DFT results

With DFT (PBEsol), we obtain for AgHgPO4 (Pc) (remark: doubtful) a mean electronic relative permittivity of 4.024 and a long-wavelength refractive index (mean over directions) of 2.006.
Calculations on ordered AlAs₀.₅Sb₀.₅ (No. 31) with DFT (PBEsol) (remark: doubtful) yield a mean electronic relative permittivity of 10.95, a mean lattice thermal conductivity at 300 K of 28.20 W/(m K), a mean lattice thermal conductivity at 300 K with a single isotope of each element of 28.57 W/(m K) and a long-wavelength refractive index (mean over directions) of 3.310.
With DFT-LDA, we obtain for In₂C₃N₆ (No. 155) a mean electronic relative permittivity of 4.285, a long-wavelength refractive index (mean over directions) of 2.070 and a birefringence (extraordinary less ordinary index) of 0.681.
Calculations on PtSnO₄ (No. 109) with DFT (PBEsol) (remark: doubtful) yield a mean electronic relative permittivity of 7.589 and a long-wavelength refractive index (mean over directions) of 2.755.
Calculations on TlAgSiSe₄ (No. 82) with r2SCAN meta-GGA (remark: doubtful) yield a mean electronic relative permittivity of 8.998 and a long-wavelength refractive index (mean over directions) of 3.000.
With DFT (PBEsol), we obtain for AgVF6 (C2/m) (+1% uniaxial strain along [010]) (remark: doubtful) a mean electronic relative permittivity of 4.495 and a long-wavelength refractive index (mean over directions) of 2.120.
With DFT (PBEsol), we obtain for Zn2Mg2SeTe3 (R3m) (on the lattice of Cd2Mg2SeTe3) (remark: doubtful) a mean electronic relative permittivity of 7.158 and a long-wavelength refractive index (mean over directions) of 2.675.
Calculations on B1 AgBr with DFT-LDA yield a mean electronic relative permittivity of 6.930, a long-wavelength refractive index (mean over directions) of 2.632 and a birefringence (extraordinary less ordinary index) of 0.000. In experiments on AgBr (Fm-3m), the electronic permittivity is 4.62 (298 K) and the refractive index is 2.253 (at 589.3 nm).